Simulation summary

## molybdenum zirconium sulfide (MoZrS<sub>4</sub>) (Cmmm), at a pressure of 1 GPa
GFN1-xTB (tight binding) results
remark: doubtful: it relaxed to a cell whose proportions differ from the given one's by over 8%
density of states N(E) averaged over approximately E<sub>F</sub> ± 0.2 eV: 1.387 states/eV per atom

## zinc indium aluminum oxide (Zn<sub>2</sub>InAl<sub>3</sub>O<sub>8</sub>) (Cm), uniaxial strain ε = +2% along [100]
PBEsol+D3(BJ) results
computed lowest direct bandgap: 2.220 eV

## Zr4CAs4 (I4/mmm), at 2 GPa
PET-MAD-S 1.6+D3(BJ) (machine-learned potential) results
atomic volume: 25.3 Å3/atom

## Mg-Nd compound MgNd (P4/mmm), under biaxial strain of -1% in the (001) plane
PBEsol results
remark: doubtful: the cell may not be fully relaxed
c: 3.975 Å
ρ<sub>calc</sub>: 4.900 g/cc
average nearest-neighbour interatomic distance: 3.337 Å
shortest Mg–neighbor distance in the first coordination shell: 3.337 Å
distance from magnesium to the furthest atom in its first coordination sphere: 3.337 Å
lattice strain Δd/d<sub>0</sub> of the (001) planes: 1.461 %

## ZnSiAs2 (P3m1)
PBEsol results
formation energy per atom: -0.05 eV atom⁻¹
measured: ZnSiAs2 (I-42d): formation enthalpy -92.9 kJ/mol

## ruthenium cobalt silicide (RuCoSi<sub>4</sub>) (R-3m), at a pressure of 20 GPa
PBE results
computed band gap E<sub>g</sub>: 0.00 eV

## W2TaSi6 (C2/m)
PET-OMat-S (machine-learned potential) results
formation energy per atom: -0.35 eV atom⁻¹

## gadolinium copper oxide (Gd<sub>2</sub>CuO<sub>4</sub>) (I4/mmm), under biaxial strain of -3% in the (001) plane
PBE results
atomic volume: 12.5 Å3/atom
measured: unstrained Gd2CuO4 (I4/mmm): volume 12.85 Å³/atom (diffraction)

## niobium molybdenum tungsten selenide (NbMo<sub>2</sub>WSe<sub>8</sub>) (Pmm2), under biaxial strain of -1.5% in the (010) plane
rVV10 results
computed band gap E<sub>g</sub>: 0.00 eV

## ScKH<sub>2</sub>F<sub>2</sub> (R3m)
rev-vdW-DF2 results
formation energy per atom: -1.99 eV atom⁻¹

## Li2InSn (Fm-3m), at 2 GPa
r²SCAN results
remark: doubtful
density of states N(E) averaged over approximately E<sub>F</sub> ± 0.2 eV: 0.236 states/eV per atom
mean Fermi velocity ⟨v<sub>F</sub>⟩: 12.39 10⁵ m/s

## InBSb2 (R3m)
PBE results
atomic volume: 27.3 Å3/atom